{"formula": "rhombohedral GeSbScTe4", "sg": "R3m, No. 160", "case": "+2% isotropic strain within the (0001) plane", "xc": "r²SCAN+rVV10", "a-axis length [angstrom]": 4.255, "lattice constant c [angstrom]": 41.11, "D_calc [g/cm³]": 5.793, "mean nearest-neighbour (NN) spacing [angstrom]": 2.915, "minimum first-shell coordination distance d_min of Sb [angstrom]": 2.960, "longest Sb–neighbour distance in the first coordination sphere [angstrom]": 3.288}
{"formula": "monoclinic As2I3P5", "sg": "Cm, No. 8", "case": "pressure: 4 GPa", "xc": "PBE+D3(BJ)", "a-axis length [angstrom]": 13.52, "lattice parameter b [angstrom]": 3.421, "lattice constant c [angstrom]": 10.30, "D_calc [g/cm³]": 5.186, "mean nearest-neighbour (NN) spacing [angstrom]": 2.475, "minimum first-shell coordination distance d_min of P [angstrom]": 2.197}
{"formula": "NbW2C3", "sg": "P3m1", "case": "P3m1 order with 17% unlike pairs", "xc": "DFT-r2SCAN", "a-axis length [angstrom]": 3.203, "lattice constant c [angstrom]": 17.68, "D_calc [g/cm³]": 10.50, "mean nearest-neighbour (NN) spacing [angstrom]": 2.011}
{"formula": "trigonal Ge2InSbTe5", "sg": "P3m1, No. 156", "case": "-2.4% isotropic strain within the (0001) plane", "xc": "r²SCAN+rVV10", "a-axis length [angstrom]": 4.137, "lattice constant c [angstrom]": 35.24, "D_calc [g/cm³]": 6.484, "mean nearest-neighbour (NN) spacing [angstrom]": 2.890, "minimum first-shell coordination distance d_min of Sb [angstrom]": 2.957, "longest Sb–neighbour distance in the first coordination sphere [angstrom]": 3.188, "experimental value": "unstrained Ge2InSbTe5 (trigonal, P-3m1): density 6.4356 g/cm³ (X-ray density from lattice parameters)"}
{"formula": "TiRuO3", "sg": "R3c", "xc": "DFT (LDA)", "a-axis length [angstrom]": 4.730, "lattice constant c [angstrom]": 15.12, "D_calc [g/cm³]": 6.696, "mean nearest-neighbour (NN) spacing [angstrom]": 1.954}
{"formula": "monoclinic Se6Sn2Ti", "sg": "C2/m, No. 12", "case": "-1% axial strain in the [010] direction", "xc": "PBE+D3(BJ)", "a-axis length [angstrom]": 13.43, "lattice parameter b [angstrom]": 3.696, "lattice constant c [angstrom]": 8.825, "D_calc [g/cm³]": 5.870, "mean nearest-neighbour (NN) spacing [angstrom]": 2.634, "minimum first-shell coordination distance d_min of Ti [angstrom]": 2.578}
{"formula": "hexagonal MoSe4W", "sg": "P-6m2, No. 187", "xc": "rev-vdW-DF2", "a-axis length [angstrom]": 3.303, "lattice constant c [angstrom]": 13.06, "D_calc [g/cm³]": 8.018, "mean nearest-neighbour (NN) spacing [angstrom]": 2.543, "minimum first-shell coordination distance d_min of Mo [angstrom]": 2.539, "longest Mo–neighbour distance in the first coordination sphere [angstrom]": 2.539}
{"formula": "TiWN2", "sg": "R-3m", "case": "at 4.5 GPa", "xc": "DFT-PBE", "a-axis length [angstrom]": 2.993, "lattice constant c [angstrom]": 15.12, "D_calc [g/cm³]": 11.03, "mean nearest-neighbour (NN) spacing [angstrom]": 2.122, "minimum first-shell coordination distance d_min of N [angstrom]": 2.105, "longest N–neighbour distance in the first coordination sphere [angstrom]": 2.174}
{"formula": "MoS6W2", "case": "isolated sheet, +2.4% uniaxial strain along the shortest lattice vector", "xc": "DFT-PBEsol", "a-axis length [angstrom]": 3.220, "lattice parameter b [angstrom]": 16.25, "mean nearest-neighbour (NN) spacing [angstrom]": 2.390, "geometric thickness (center to center of the outermost atoms) [angstrom]": 3.112, "minimum first-shell coordination distance d_min of W [angstrom]": 2.384, "longest W–neighbour distance in the first coordination sphere [angstrom]": 2.412}
{"formula": "monoclinic C5GeSi6", "sg": "Cm, No. 8", "xc": "DFT-PBE", "a-axis length [angstrom]": 14.24, "lattice parameter b [angstrom]": 3.174, "lattice constant c [angstrom]": 6.539, "D_calc [g/cm³]": 3.478, "mean nearest-neighbour (NN) spacing [angstrom]": 1.944, "conventional unit-cell parameter β [degrees]": 103.3}
{"formula": "orthorhombic HOSb", "sg": "Fddd, No. 70", "case": "pressure: 9 GPa", "xc": "DFT-PBE", "a-axis length [angstrom]": 7.458, "lattice parameter b [angstrom]": 7.642, "lattice constant c [angstrom]": 10.92, "D_calc [g/cm³]": 5.926, "mean nearest-neighbour (NN) spacing [angstrom]": 2.074, "average of the 6 shortest interatomic distances from the Sb site [angstrom]": 2.177}
{"formula": "orthorhombic NbO8TaV2", "sg": "Immm, No. 71", "case": "+1.6% axial strain in the [001] direction", "xc": "DFT-PBE", "a-axis length [angstrom]": 6.007, "lattice parameter b [angstrom]": 6.624, "lattice constant c [angstrom]": 6.841, "D_calc [g/cm³]": 6.145, "mean nearest-neighbour (NN) spacing [angstrom]": 1.999, "minimum first-shell coordination distance d_min of V [angstrom]": 1.986}
{"formula": "orthorhombic Al2As2BiIn2Sb", "sg": "Pmm2, No. 25", "case": "-3% axial strain in the [010] direction", "xc": "DFT-PBE", "a-axis length [angstrom]": 4.455, "lattice parameter b [angstrom]": 8.485, "lattice constant c [angstrom]": 6.348, "D_calc [g/cm³]": 5.289, "mean nearest-neighbour (NN) spacing [angstrom]": 2.617, "minimum first-shell coordination distance d_min of Al [angstrom]": 2.525}
{"formula": "cubic ZrSiO4 (zirconium orthosilicate)", "sg": "F-43m, No. 216", "xc": "DFT-PBEsol", "a-axis length [angstrom]": 8.252, "D_calc [g/cm³]": 2.167, "mean nearest-neighbour (NN) spacing [angstrom]": 1.682, "experimental value": "ZrSiO4 (α, I41/amd): density 4.7 g/cm³"}
{"formula": "monoclinic AlBN2", "sg": "Cm, No. 8", "case": "+3% axial strain in the [010] direction", "xc": "DFT-PBEsol", "a-axis length [angstrom]": 11.22, "lattice parameter b [angstrom]": 2.747, "lattice constant c [angstrom]": 4.880, "D_calc [g/cm³]": 3.108, "mean nearest-neighbour (NN) spacing [angstrom]": 1.596, "minimum first-shell coordination distance d_min of Al [angstrom]": 1.859}
{"formula": "monoclinic AgCuS2", "sg": "P2_1/c, No. 14", "case": "+2.4% isotropic strain within the (001) plane", "xc": "DFT-PBE", "a-axis length [angstrom]": 5.711, "lattice parameter b [angstrom]": 4.879, "lattice constant c [angstrom]": 5.979, "D_calc [g/cm³]": 4.820, "mean nearest-neighbour (NN) spacing [angstrom]": 2.329, "minimum first-shell coordination distance d_min of Ag [angstrom]": 2.466}
{"formula": "trigonal Ga3InN3Sb", "sg": "P3m1, No. 156", "case": "-1.5% isotropic strain within the (0001) plane", "xc": "rev-vdW-DF2", "a-axis length [angstrom]": 3.154, "lattice constant c [angstrom]": 14.46, "D_calc [g/cm³]": 6.505, "mean nearest-neighbour (NN) spacing [angstrom]": 2.073, "minimum first-shell coordination distance d_min of In [angstrom]": 2.239, "longest In–neighbour distance in the first coordination sphere [angstrom]": 2.239}
{"formula": "zinc-blende gallium(III) nitride", "sg": "F-43m, No. 216", "xc": "DFT-PBE", "a-axis length [angstrom]": 4.552, "D_calc [g/cm³]": 5.895, "mean nearest-neighbour (NN) spacing [angstrom]": 1.971, "experimental value": "a = 4.5 Å (cubic), density 6.08 g/cm³ (zincblende)"}
{"formula": "orthorhombic BiO6Pb2Ta", "sg": "Amm2, No. 38", "case": "+0.5% isotropic strain within the (001) plane", "xc": "DFT-PBEsol", "a-axis length [angstrom]": 8.107, "lattice parameter b [angstrom]": 6.362, "lattice constant c [angstrom]": 6.460, "D_calc [g/cm³]": 8.974, "mean nearest-neighbour (NN) spacing [angstrom]": 2.071, "minimum first-shell coordination distance d_min of Ta [angstrom]": 1.849}
{"formula": "YSc4N5", "sg": "C2/m", "case": "-4.5% biaxial strain in the (010) plane", "xc": "DFT-PBE", "a-axis length [angstrom]": 10.30, "lattice parameter b [angstrom]": 3.333, "lattice constant c [angstrom]": 7.622, "D_calc [g/cm³]": 4.937, "mean nearest-neighbour (NN) spacing [angstrom]": 2.168, "minimum first-shell coordination distance d_min of Y [angstrom]": 2.264}
{"formula": "NdV6Ge5Si", "sg": "Cmcm", "xc": "DFT-PBE", "a-axis length [angstrom]": 8.480, "lattice parameter b [angstrom]": 18.25, "lattice constant c [angstrom]": 5.276}
{"formula": "La-123 (LaBCO)", "case": "+2% isotropic strain within the (001) plane", "xc": "DFT-PBEsol", "a-axis length [angstrom]": 3.947, "lattice parameter b [angstrom]": 3.994, "lattice constant c [angstrom]": 11.48, "D_calc [g/cm³]": 6.571, "mean nearest-neighbour (NN) spacing [angstrom]": 2.127, "minimum first-shell coordination distance d_min of Cu [angstrom]": 1.844, "experimental value": "Ba2LaCu3O7 (Pmmm): a = 3.897, b = 3.934, c = 11.791 Å (X-ray powder diffraction, on the paper's own axes)"}
{"formula": "tetragonal As2P2Zn4Zr", "sg": "P4/mmm, No. 123", "case": "+1% isotropic strain within the (001) plane", "xc": "DFT-PBEsol", "a-axis length [angstrom]": 3.937, "lattice constant c [angstrom]": 11.31, "D_calc [g/cm³]": 5.350, "mean nearest-neighbour (NN) spacing [angstrom]": 2.462, "minimum first-shell coordination distance d_min of Zn [angstrom]": 2.353, "longest Zn–neighbour distance in the first coordination sphere [angstrom]": 2.784}
{"formula": "rhombohedral Hf3N4Ti", "sg": "R-3m, No. 166", "case": "+0.8% isotropic strain within the (10-10) plane", "xc": "DFT-PBE", "a-axis length [angstrom]": 3.162, "lattice constant c [angstrom]": 31.13, "D_calc [g/cm³]": 11.74, "mean nearest-neighbour (NN) spacing [angstrom]": 2.229, "minimum first-shell coordination distance d_min of Hf [angstrom]": 2.228, "longest Hf–neighbour distance in the first coordination sphere [angstrom]": 2.273}
{"formula": "trigonal AlGa2N3", "sg": "P3m1, No. 156", "case": "+3% isotropic strain within the (0001) plane", "xc": "DFT-PBEsol", "a-axis length [angstrom]": 3.247, "lattice constant c [angstrom]": 7.626, "D_calc [g/cm³]": 4.973, "mean nearest-neighbour (NN) spacing [angstrom]": 1.935, "minimum first-shell coordination distance d_min of Ga [angstrom]": 1.951, "longest Ga–neighbour distance in the first coordination sphere [angstrom]": 1.978}
{"formula": "Hf2GeSiO8", "sg": "I-4", "xc": "DFT-PBE", "a-axis length [angstrom]": 4.819, "lattice constant c [angstrom]": 10.56, "D_calc [g/cm³]": 7.932, "mean nearest-neighbour (NN) spacing [angstrom]": 1.798}
{"formula": "trigonal BaK2MgO8P2", "sg": "P-3m1, No. 164", "case": "-1% isotropic strain within the (0001) plane", "xc": "DFT-r2SCAN", "a-axis length [angstrom]": 5.371, "lattice constant c [angstrom]": 7.250, "D_calc [g/cm³]": 3.940, "mean nearest-neighbour (NN) spacing [angstrom]": 1.827, "minimum first-shell coordination distance d_min of Mg [angstrom]": 2.092, "longest Mg–neighbour distance in the first coordination sphere [angstrom]": 2.092}
{"formula": "hexagonal Al9CdMnMo", "sg": "P-6m2, No. 187", "xc": "DFT-PBE", "a-axis length [angstrom]": 8.772, "lattice constant c [angstrom]": 2.981, "D_calc [g/cm³]": 4.231, "mean nearest-neighbour (NN) spacing [angstrom]": 2.637}
{"formula": "cubic LiMg2Pt", "sg": "Fm-3m, No. 225", "case": "-1% isotropic strain within the (111) plane", "xc": "DFT-PBE", "a-axis length [angstrom]": 6.392, "D_calc [g/cm³]": 6.375, "mean nearest-neighbour (NN) spacing [angstrom]": 2.758, "minimum first-shell coordination distance d_min of Li [angstrom]": 2.758, "longest Li–neighbour distance in the first coordination sphere [angstrom]": 2.796, "lattice strain Δd/d_0 of the (111) planes [%]": 0.488}
{"formula": "orthorhombic BaO6Ru2Sr", "sg": "Amm2, No. 38", "xc": "DFT-PBEsol", "a-axis length [angstrom]": 7.461, "lattice parameter b [angstrom]": 3.247, "lattice constant c [angstrom]": 10.32, "D_calc [g/cm³]": 6.946, "mean nearest-neighbour (NN) spacing [angstrom]": 2.109}
{"formula": "tetragonal Cu2GaInSe4", "sg": "I-4, No. 82", "case": "+4.5% axial strain in the [001] direction", "xc": "DFT-PBEsol", "a-axis length [angstrom]": 5.578, "lattice constant c [angstrom]": 11.89, "D_calc [g/cm³]": 5.634, "mean nearest-neighbour (NN) spacing [angstrom]": 2.438, "minimum first-shell coordination distance d_min of In [angstrom]": 2.615, "longest In–neighbour distance in the first coordination sphere [angstrom]": 2.615}
{"formula": "Ta2WCN2", "sg": "Amm2", "xc": "DFT-PBEsol", "a-axis length [angstrom]": 2.855, "lattice parameter b [angstrom]": 8.783, "lattice constant c [angstrom]": 5.059, "D_calc [g/cm³]": 15.33, "mean nearest-neighbour (NN) spacing [angstrom]": 2.199, "minimum first-shell coordination distance d_min of N [angstrom]": 2.204}